Calculated properties

According to DFT-PBEsol, CaPtO3 [Cmcm] (+2.25% shear strain between [100] and [010]) has a calculated direct band gap of 1.280 eV.
According to HSE06@PBE, hexagonal lithium peroxide has a calculated direct band gap of 4.434 eV. In the lab, LiO (P63/mmc) shows an optical gap of 3.0 eV (powder, 295 K, UV/Vis diffuse reflectance).
At the DFT (LDA) level, Na2ZnSnSe4 [I-42m] shows a calculated direct band gap of 1.587 eV.
At the PBEsol+D3(BJ) level, C4H4I2CdN2 [No. 15] shows a calculated direct band gap of 1.785 eV.
According to evGW@r2SCAN, In2GaBNP3 [P1] (+2% biaxial strain in the (010) plane, other dimensions held) has a calculated direct band gap of 0.640 eV.
According to HSE06+D3, C11H24Cl6Al2Te2 [P-1] has a calculated direct band gap of 5.260 eV.
At the HISS level, Lu2Cu2SrPbS6 [No. 38] (+1.5% uniaxial strain along [100], other dimensions held) shows a calculated direct band gap of 3.118 eV and a directional harmonic mean hole mass ⟨1/m_h*⟩⁻¹ of 1.421 mₑ.
At the LAK level, Pb3HgSe2Te2 [No. 166] shows a calculated direct band gap of 1.057 eV.
According to evGW0@r2SCAN, CaSrTi2O6 [No. 121] (at 4 GPa) has a calculated direct band gap of 4.298 eV.
According to hybrid DFT (HSE06), Na4TeO5 [No. 79] has a calculated direct band gap of 3.814 eV.
At the DSH level, InAl3PSb3 [No. 25] shows a calculated direct band gap of 1.054 eV.
According to hybrid DFT (HSE06), Hf2TiSiO8 [No. 35] has a calculated direct band gap of 3.744 eV.